Within PBEsol, Hf4ZnGa [P4/mcc] (remark: without LO-TO splitting) is found to have a top zone-centre optical mode of 274 cm^-1. Within PBEsol+D3, the neutral copper interstitial (Cu_i) in TlGeSbBr6 [P312] (supercell size: 27 atoms) (remark: doubtful: the moment doesn't fit the electron count, so bands are partly filled on this k-mesh) is found to have a total magnetization of the cell of 0.739 Bohr magnetons and a maximum local spin moment of 0.061 Bohr magnetons. Within r2SCAN, a zinc dopant on a tin site (Zn_Sn) in Ca5Sn2Sb [Fmmm] (substitution level 1/8) is found to have a lattice constant a of 11.55 Å, a unit-cell edge length b of 11.53 Å, a lattice constant c of 14.92 Å, a mean distance between the dopant and its 9 nearest neighbours of 3.150 Å and a relative change in mean atomic volume of -0.704 %. Within PBEsol, Al2GeSe [I-42d] is found to have a bulk modulus B of 60 GPa. Within rev-vdW-DF2, a (11-20)-oriented film of TiSe (thickness ~8 Å, Te replacing the outermost Se atoms) is found to have a DOS near E_F (about ±0.2 eV) of 0.900 states/eV per atom. Al8C3N4 [R-3m] was studied in r²SCAN+rVV10, where its DOS near E_F (about ±0.4 eV) equals 0.080 states/eV per atom. Within r2SCAN, a bromine dopant on a carbon site (Br_C) (site 1 of 2) in W2C [P-31m] (substitution level 1/9) is found to have a lattice constant a of 5.358 Å, a lattice constant c of 4.803 Å, a mean distance between the dopant and its 6 nearest neighbours of 2.451 Å and a relative change in mean atomic volume of 6.007 %. Within r²SCAN+SOC, Sb substituting for Nb in NbIr [P4/mmm] (1 in 16) is found to have an energy of substitution of 1.16 eV. Mg4FePt5Pd4 [C2/m] (pair in the close arrangement) was studied in HISS, where its DOS near E_F (about ±0.4 eV) equals 0.286 states/eV per atom, its spin polarization near the Fermi level equals -4.71 %, its total magnetization of the cell equals 8.031 Bohr magnetons and its maximum local spin moment equals 3.593 Bohr magnetons. A (110)-oriented film of TiMo2 (thickness ~11 Å, Ta replacing the outermost Ti atoms) was studied in optB88-vdW, where its E_vac − E_F equals 4.73 eV. Within PET-OMat-S (machine-learned potential), NiSiSe [Pca2_1] (remark: without LO-TO splitting) is found to have a top zone-centre optical mode of 366 cm^-1. MgZrPtPd [F-43m] was studied in PBEsol, where its ΔH_f equals -0.84 eV/atom. Within BEEF-vdW, Ti2Sn [Cmcm] (remark: doubtful: it includes the strain energy of another functional's geometry) is found to have a ΔH_f of -0.28 eV/atom. Cu2HgSnSe4 [Pmn2_1] was studied in HSE06, where its theoretical maximum gap around the Fermi energy equals 0.319 eV and its theoretical highest occupied to lowest unoccupied eigenvalue gap equals 0.319 eV. Experimentally, Cu2HgSnSe4 (stannite, I-42m) has a band gap of 0.17 eV (300 K, direct). Within PBEsol, a (110)-oriented film of CaLaPdAu (thickness ~10 Å, Ni replacing the outermost Au atoms) is found to have an average nearest-neighbor distance ⟨d_NN⟩ of 2.809 Å, a z_max − z_min of the atomic positions of 7.854 Å and a distance from a substituted site to the nearest host atom in the film of 2.639 Å. Within PBEsol, a (010)-oriented KNaZnO2 surface [C2/c] (t_film = 9.6 Å) is found to have a CBM depth below vacuum of 1.18 eV. Si substituting for Fe in L10 NiFe [P4/mmm] (1 in 16) was studied in r2SCAN, where its energy of substitution equals -0.81 eV. Within PBEsol, a (10-10)-oriented Zn3S2Se surface [P31m] (t_film = 17.3 Å) is found to have a surface energy per unit area of 0.41 J/m². SnGeBi4Te8 [Cm] was studied in r²SCAN+D3(BJ), where its ΔH_f equals -0.22 eV/atom. Within LDA, CoNiCuAl3 [P4mm] is found to have a DOS near E_F (about ±0.2 eV) of 0.388 states/eV per atom, a spin polarization near the Fermi level of 5.64 % and a maximum local spin moment of 0.253 Bohr magnetons. A nitrogen dopant on an oxygen site (N_O) (site 4 of 5) in Ta2TiO6 [C2/m] (8.33% N-doped) was studied in HSE06, where its total magnetization of the cell equals 2.994 Bohr magnetons and its maximum local spin moment equals 0.810 Bohr magnetons. Within HSE06, a neutral Ge vacancy (5-fold site) in Sr2Ag4SnGe3 [P-4m2] (30-atom cell, from the pure elements) (remark: doubtful: it includes the strain energy of another functional's geometry) is found to have a formation enthalpy of 0.91 eV. a (100)-oriented SrMgHfPt2 surface [I-4m2] (t_film = 8.7 Å) was studied in TM (remark: doubtful: it includes the strain energy of another functional's geometry), where its surface energy per unit area equals 1.36 J/m². Within r2SCAN, a neutral nickel-on-magnesium antisite defect (Ni_Mg) in MgNi4As2 [P4_2/mnm] (28 atoms per supercell, pure elements as reference) is found to have a formation enthalpy of 1.02 eV. Within PBEsol, Sr6ZnBi2 [P-62m] is found to have a bulk modulus B of 25 GPa. Within PET-OMAD-S (machine-learned potential), InAu3 [Fm-3m] is found to have a volume per atom of 17.9 A^3/atom. When InAu3 (Pmmn) is measured, the volume is 17.98 Å³/atom (diffraction). Within PBEsol, a (10-11)-oriented GaGeSb surface [R-3m] (t_film = 14.5 Å) is found to have a DOS near E_F (about ±0.2 eV) of 0.299 states/eV per atom. Within HSE06, a (110)-oriented Ba3Zn4Ge2 surface [C2/m] (t_film = 8.2 Å) is found to have a DOS near E_F (about ±0.2 eV) of 0.469 states/eV per atom. Mg substituting for In in ZrIn6 [Fm-3m] (1 in 24) was studied in r2SCAN, where its lattice constant a equals 8.875 Å, its mean distance between the dopant and its 10 nearest neighbours equals 3.117 Å and its relative change in mean atomic volume equals -0.701 %. Within EV93, a (110)-oriented film of Mn2Fe3Co2 (thickness: approx. 11 Å, indexing: ordered cell, substitution: Pd for outermost Co) is found to have an E_vac − E_F of 3.90 eV. Within r2SCAN, a neutral native aluminum interstitial (Al_i) in Ga6AlPAs6 [R3m] (supercell size: 42 atoms) is found to have a largest atomic shift in the host crystal of 0.351 Å. A neutral aluminum-on-phosphorus antisite defect (Al_P) (site 3 of 8) in GaAl7P8 [P3m1] (supercell size: 48 atoms) was studied in PBEsol (remark: doubtful), where its total magnetization of the cell equals 0.130 Bohr magnetons and its maximum local spin moment equals 0.021 Bohr magnetons.